DFT results

Compound	Symmetry	Case	expt.	Functional	Remark	Result
tetragonal Pt₈Hf	I4/mmm	-	-	rev-vdW-DF2	-	D(E) averaged from about 0.2 eV below to about 0.2 eV above EF 0.927 states/eV per atom
trigonal ordered ZnS₀.₅Se₀.₅	P3m1	+0.5% biaxial strain parallel to (0001)	-	PET-OMAD-S (machine-learned potential)	-	volume 21 Å^3/atom
AlB2-type magnesium diboride	-	+3% [11̄00]/[112̄0] shear strain	-	DFT-r2SCAN	without LO-TO splitting	highest phonon wavenumber at q = 0 (without LO–TO splitting) 708 cm⁻¹
Fr2Na3I2Br3	C2/m	-	-	DFT-HSE06	-	conduction-band effective mass 0.32 mₑ
tetragonal SnMgNa₂Se₄	I4̄	-	-	MACE-MPA-0 (machine-learned potential)	doubtful: it relaxed to a cell whose proportions differ from the given one's by over 8%	volume 31 Å^3/atom
LaCuO3	R-3c	-2.4% uniaxial strain along [0001]	unstrained LaCuO3 (R-3c): volume = 11.54 Å³/atom (diffraction)	r²SCAN+SOC	-	volume 11 Å^3/atom
trigonal SnAuSb	P3m1	-	-	DFT-HSE06	-	D(E) averaged from about 0.2 eV below to about 0.2 eV above EF 0.384 states/eV per atom; average band velocity magnitude at EF 12.58 10⁵ m/s
CTAS (Ca₃Al₃Si₂TaO₁₄)	-	-	-	DFT-PBEsol	-	conduction-band effective mass 1.55 mₑ
trigonal Zn₂LaBaGe₂	P3̄m1	-	-	AM05	-	volume 24 Å^3/atom
tetragonal AlB₂N₃	I4̄m2	under an applied pressure of 12 GPa	-	GW (G0W0@HSE06)	-	computed band gap Eg 5.1 eV
hexagonal RhScGe	P6̄2m	lattice fixed to that of ScCuGe	-	DFT-HSE06	-	D(E) averaged from about 0.2 eV below to about 0.2 eV above EF 0.272 states/eV per atom
monoclinic ordered Ta₀.₅Nb₀.₅As₂	Cm	-	-	DFT-r2SCAN	-	shortest center-to-vertex distance in the Ta coordination polyhedron 2.662 Å; d_max from Ta to its first coordination shell 3.418 Å
orthorhombic SnSO	P2₁2₁2	-	SnSO (phase not stated): density = 5.31 g/cm³ (experimental, not X-ray)	r²SCAN+rVV10	-	density ρ 4.927 g/cc; avg. NN distance rNN 2.062 Å; unit-cell parameter a 4.723 Å; unit cell dimension b 5.677 Å; c 8.385 Å; avg. 1NN shell distance (Sn site) 2.122 Å
tetragonal Ni₂CuMgC	P4/mmm	-	-	PET-OMat-S (machine-learned potential)	-	volume 11 Å^3/atom
tetragonal Ir₄TiSc₃	P4/mmm	-	-	DFT-PBEsol	without LO-TO splitting	highest phonon wavenumber at q = 0 (without LO–TO splitting) 341 cm⁻¹
orthorhombic GaZn₂AuSr	Imm2	-	-	r²SCAN+SOC	-	formation enthalpy -0.5 eV/atom
tetragonal Hf₄N₃	I4/mmm	lattice fixed to that of Nb₄N₃	-	DFT (LDA)	-	computed band gap Eg 0.0 eV
tetragonal Ca₂Li₂AsP	P4̄m2	-	-	r²SCAN+D3(BJ)	-	volume 23 Å^3/atom
Sc2HfO5	C2/c	-	-	DFT-r2SCAN	doubtful	conduction-band effective mass 1.78 mₑ
tetragonal In₄RbI₅	I4/m	-	-	DFT-PBEsol	-	formation enthalpy -0.8 eV/atom
AcKSe2	R-3m	on the lattice of AcTlSe2	-	PBE0-1/3	-	computed band gap Eg 4.6 eV
tetragonal NbCs₂F₄	I4/mmm	lattice fixed to that of Cs₂VF₄	-	DFT-r2SCAN	-	D(E) averaged from about 0.4 eV below to about 0.4 eV above EF 0.696 states/eV per atom; highest Γ-point phonon frequency of the simulation cell 512.9 cm⁻¹
BaCdS2O8	R-3	-	-	MACE-MPA-0 (machine-learned potential)	-	volume 14 Å^3/atom
orthorhombic Hg₃CdS₃Te	Pmn2₁	-	-	HSEsol	-	computed direct gap Eg,dir 0.637 eV
orthorhombic Zn₂AuCa₂	Immm	-	-	PET-OMat-S (machine-learned potential)	-	volume 23 Å^3/atom
La2S3	C2/m	-	La2S3 (γ, Th3P4-defect structure, I-43d): optical gap = 2.8 eV	DFT-r2SCAN	-	computed direct gap Eg,dir 2.495 eV
Li2HgBr2I2	P1	-	-	PET-OMat-S (machine-learned potential)	-	VRH shear modulus G 5.46 GPa; polycrystalline Young's modulus (Hill) 14.14 GPa; Poisson's ratio (Voigt–Reuss–Hill average) 0.294; longitudinal sound velocity vl (polycrystalline) 2.095 km s⁻¹; transverse elastic wave velocity in the polycrystal 1.131 km s⁻¹; Debye characteristic temperature from elastic data 115.0 K
tetragonal CuAg₂Mo₂	I4mm	under an applied pressure of 4 GPa	-	DFT-HSE06	-	volume 15 Å^3/atom
rhombohedral CaBaPBr	R3̄m	-	-	DFT-PBEsol	without LO-TO splitting	highest phonon wavenumber at q = 0 (without LO–TO splitting) 257 cm⁻¹
cubic CuRuMgSi	F4̄3m	-	-	DFT (LDA)	-	computed band gap Eg 0.0 eV
hexagonal CaHOBr	P6₃mc	-	-	vdW-DF2	-	volume 19 Å^3/atom
SrNiP	P-6m2	-	-	DFT-PBEsol	-	C13 43.03 GPa; C33 127.9 GPa; C44 40.83 GPa; Poisson's ratio (Voigt–Reuss–Hill average) 0.281; longitudinal sound velocity vl (polycrystalline) 5.366 km s⁻¹; transverse elastic wave velocity in the polycrystal 2.964 km s⁻¹